Computed values

crystal & symmetry & experimental value & theory & mean atomic volume [Å3/atom] \\
\hline
Ga3 Rh1 Sc1 & Pm-3m & - & r²SCAN & 16.0 \\
ZrV4W & F-43m & - & r²SCAN & 15.2 \\
Fe2 O5 Ti1 & P1 & Fe2 O5 Ti1 (C2/c): volume = 10.43 Å³/atom (diffraction) & r2SCAN+U & 11.5 \\
Bi1 Pd2 Zr1 & P4/mmm & - & r²SCAN & 19.8 \\
Ca1 Ni1 Si2 Zn1 & I-4m2 & - & r²SCAN & 16.1 \\
Mn1 Ni8 Sc3 & R3m & - & r²SCAN & 13.1 \\
Co2 Ga9 La1 & P6/mmm & - & r²SCAN & 16.9 \\
Cd1 I6 In2 Pb1 & R3 & - & r2SCAN+rVV10 & 41.7 \\
Ca1 Lu2 O4 & Fd-3m & Ca1 Lu2 O4 (Pnma): volume = 13.29 Å³/atom (diffraction) & r²SCAN & 15.0 \\
Al1 Mg8 Zn2 & Immm & - & r²SCAN & 20.3 \\
ZnGe2VO6 & P21/c & - & r2SCAN+U & 11.8 \\
B1 Sn6 Ti10 & P-31m & - & r²SCAN & 18.0 \\
Pd2Pt4Bi & C2/m & - & r²SCAN & 16.4 \\
Cu4 La1 Zn1 & F-43m & - & r²SCAN & 15.6 \\
BaScMg2 & P4/mmm & - & r²SCAN & 30.9 \\
Fe1 Mg30 O32 Sr1 & P4/mmm & - & r2SCAN+U & 9.6 \\
TiTaNb14 & Cmmm & - & r²SCAN & 18.0 \\
Ge1 Sc1 Zn1 & P6_3/mmc & - & r²SCAN & 17.7 \\
D019 Ni3Al & - & - & r²SCAN & 11.0 \\
CsCl-type GdAl & - & - & r²SCAN & 24.0 \\
C18H10Cl2N2O & P-1 & - & r2SCAN+rVV10 & 11.3 \\
Dy1 S4 Si1 Tl1 & P2_1/m & - & r2SCAN+rVV10 & 23.9 \\
YbZr2H7 & I4mm & - & r²SCAN & 8.9 \\
Ca5 Ga2 & Ibam & - & r²SCAN & 30.1 \\
Cl6 In1 Tl5 & C2/m & - & r2SCAN+rVV10 & 32.1 \\
Mg6 Pt2 Rh1 & P-3m1 & - & r²SCAN & 16.8 \\
Cs3ThBr7 & Cm & - & r2SCAN+rVV10 & 43.0 \\
C13H12Cl2FeN3O3 & P-1 & - & r2SCAN+rVV10 & 10.5 \\
O4 Sc4 Se4 Ti1 & C2/m & - & r²SCAN & 16.5 \\
Ga4 Pd1 Sr2 Zn3 & P-4m2 & - & r²SCAN & 20.2 \\
Cu6 Ni1 Zn12 & R-3 & - & r²SCAN & 13.0 \\
Cu3 Hf1 Te4 & P-43m & - & r2SCAN+rVV10 & 25.9 \\